formula	space group	case	theory	result	experimental value
cubic BN	-	-3% [111] uniaxial strain	HSE06	theoretical direct band gap 10.26 eV	BN (hexagonal layered, P63/mmc): smallest direct gap 6.36 eV (film, 300 K, photocurrent excitation spectroscopy)
AlVC2	#160	-	HSEsol	theoretical direct band gap 2.092 eV	-
NaLiTaNbO6	R3	-	GLLB-SC	theoretical energy gap 5.6 eV	-
CsCl-type RuAl	-	-	LDA	volume per atom 13 A^3/atom	volume 13.39 Å³/atom (diffraction)
In2GaAlSb4	P3m1	-	PBE	bulk modulus B0 41 GPa	-
Sc2InN3	C2/m	+2.4% biaxial strain in the (001) plane	PBE	strain energy 13.24 meV atom⁻¹; direction-averaged in-plane stress σip (positive for tension) 7.130 GPa	-
GaAlO3	#161	-	PW91	theoretical direct band gap 3.601 eV	GaAlO3 (alloy, R-3c): band gap 6.45 eV (film, XPS energy-loss onset)
InGa3As2Sb2	#156	-	PBE	lattice constant a 4.291 Å; lattice parameter c 14.24 Å; density ρ 5.247 g/cm³; mean nearest-neighbour distance 2.599 Å; shortest Ga nearest-neighbour distance 2.511 Å; d_max from Ga to its first coordination shell 2.704 Å	-
MnSb2F12	-	2D form, -0.75% in-plane uniaxial strain perpendicular to the shortest lattice vector	HSE03	magnetic moment per atom 0.3 μ_B/atom	-
ordered Sn0.25Ge0.125Si0.625	#8	-	PBE	lattice constant a 8.157 Å; unit cell dimension b 8.214 Å; lattice parameter c 5.803 Å; density ρ 3.848 g/cm³; mean nearest-neighbour distance 2.465 Å; conventional unit-cell parameter β 90.20 °	-
MnSb	#194	initially wurtzite	r2SCAN	density of electronic states g(E) within roughly 0.4 eV on either side of the Fermi level 0.286 states/eV per atom; spin polarization P close to the Fermi level 46.07 %; maximum atom-resolved spin moment 3.992 Bohr magnetons	ordered moment 3.3 μB (NiAs type, powder, for Mn, 293 K, magnetic form factor extrapolated to zero scattering vector, neutron diffraction)
Ba2GaFeO4F2	#139	-	r2SCAN	maximum atom-resolved spin moment 4.074 Bohr magnetons	-
HfS2	#205	-	PBE+D3(BJ)	volume per atom 20 A^3/atom	-
Ba2TiSnO6	#123	(001) plane strained biaxially by +2%, remaining dimensions unchanged	BLYP	strain energy 10.27 meV atom⁻¹; direction-averaged in-plane stress σip (positive for tension) 5.372 GPa	-
MnPtTe2	#164	-	PBE	volume per atom 22 A^3/atom	-
HfZr2Nb2N5	#107	P = 5 GPa	PBEsol	lattice constant a 3.142 Å; lattice parameter c 22.28 Å; density ρ 9.313 g/cm³; mean nearest-neighbour distance 2.204 Å; shortest Nb nearest-neighbour distance 2.222 Å; d_max from Nb to its first coordination shell 2.253 Å	-